Computed values

OFR2 gives Hf2Al (I4/mmm) a cell volume per atom of 19.7 Å³/atom.

PBEsol predicts that cubic LaCuO3 (under an applied pressure of 16 GPa) has a cell volume per atom of 10.4 Å³/atom. In the lab, LaCuO3 (P4/mmm) at ambient pressure shows a volume of 11.59 Å³/atom (diffraction).

r2SCAN-L gives ordered TaW0.5Mo0.5N2 (P3m1) (under an applied pressure of 4 GPa) a cell volume per atom of 10.4 Å³/atom.

vdW-DF2 gives C14H9I (Pnma) a cell volume per atom of 11.8 Å³/atom. When C14H9I (Pnma) is measured, the volume is 11.48 Å³/atom (293 K, diffraction).

r2SCAN+D3(BJ)-ATM predicts that C5H5ClIP (P2_1/m) has a cell volume per atom of 16.3 Å³/atom.

r²SCAN gives ordered BeZnS0.5Te1.5 (Pmm2) (under an applied pressure of 2 GPa) a cell volume per atom of 22.5 Å³/atom.

TM gives WTi2Se6 (P-31m) a cell volume per atom of 21.3 Å³/atom.

r²SCAN gives YSc2AlN4 (C2/m) a cell volume per atom of 11.6 Å³/atom.

PBEsol gives LaPtPdAl2 (P4/nmm) a cell volume per atom of 19.1 Å³/atom.

MACE-MPA-0 (machine-learned potential) predicts that Pd3Ge4 (C2/m) has a cell volume per atom of 17.6 Å³/atom.

PBEsol gives Mo2TaV3C4 (P-3m1) a cell volume per atom of 11.2 Å³/atom.

PET-OMAD-S+D3(BJ) (machine-learned potential) gives ordered Ga0.5Al0.5Sb (P-4m2) (P-4m2 ordering, 67% unlike pairs) a cell volume per atom of 27.9 Å³/atom.

PET-OMat-S (machine-learned potential) predicts that Cr2VNb2N5 (P1) has a cell volume per atom of 9.7 Å³/atom.

PET-OMAD-S (machine-learned potential) predicts that Au12Zn3Cu (Im-3m) (+1.2% biaxial strain in the (001) plane) has a cell volume per atom of 16.1 Å³/atom.

GFN1-xTB (tight binding) predicts that ordered AlP0.5As0.5 (P4/mmm) has a cell volume per atom of 16.7 Å³/atom.

r2SCAN+rVV10 predicts that Ti8NiCu3 (P4/mmm) has a cell volume per atom of 14.9 Å³/atom.